First-principles data

- strontium disilicide (SrSi2) (P6/mmm): r²SCAN density 3.50 g cm⁻³, E_coh 4.07 eV atom⁻¹, DOS(EF) 0.578 per eV per atom [expt.: SrSi2 (cubic, P4332): density = 3.35 g/cm³]
- yttrium orthoarsenate (YAsO4) (P21/c): HSE06 computed bandgap 6.12 eV
- AuMgRb2As (Cmcm): r²SCAN magnetic moment 0.00 Bohr magnetons per atom
- Pd3Cs (R-3), (0001)-oriented surface: r²SCAN surface energy per unit area 0.23 J/m^2
- Nb9K4O16 (Fmm2): r²SCAN average volume per atom 13.7 Å3/atom
- Mg17Hg12 (I-43m): r²SCAN enthalpy of formation -0.13 eV atom⁻¹
- LaSiTe3 (R-3): HSE06 computed bandgap 1.66 eV
- ReNb2 (P-3m1): r²SCAN enthalpy of formation -0.25 eV atom⁻¹
- TiSi9C10 (P-4m2): r2SCAN+rVV10 density 3.30 g cm⁻³, decomposition energy (negative if stable) 112 meV per atom, E_coh 6.55 eV atom⁻¹
- ordered RbZnSb0.5As0.5 (Pmmn): HSE06 computed bandgap 0.97 eV
- Bi3La2Ba2 (P213): r2SCAN+rVV10 density 7.38 g cm⁻³, decomposition energy (negative if stable) 76 meV per atom, E_coh 4.08 eV atom⁻¹, DOS(EF) 0.71 per eV per atom
- ZnBa2S3 (Pnma): HSE06 average volume per atom 26.9 Å3/atom [expt.: volume = 26.74 Å³/atom (diffraction)]
- dibismuth tritelluride (Bi2Te3) (R-3m): HSE06+D3 magnetic moment 0.00 Bohr magnetons per atom
- BiSnPt6 (I4mm): r²SCAN magnetic moment 0.00 Bohr magnetons per atom
- Ta4AgY11O28 (P2), (10-1)-oriented surface: r²SCAN surface energy per unit area 1.00 J/m^2
- YGeNbO6 (P21/c): r²SCAN magnetic moment 0.00 Bohr magnetons per atom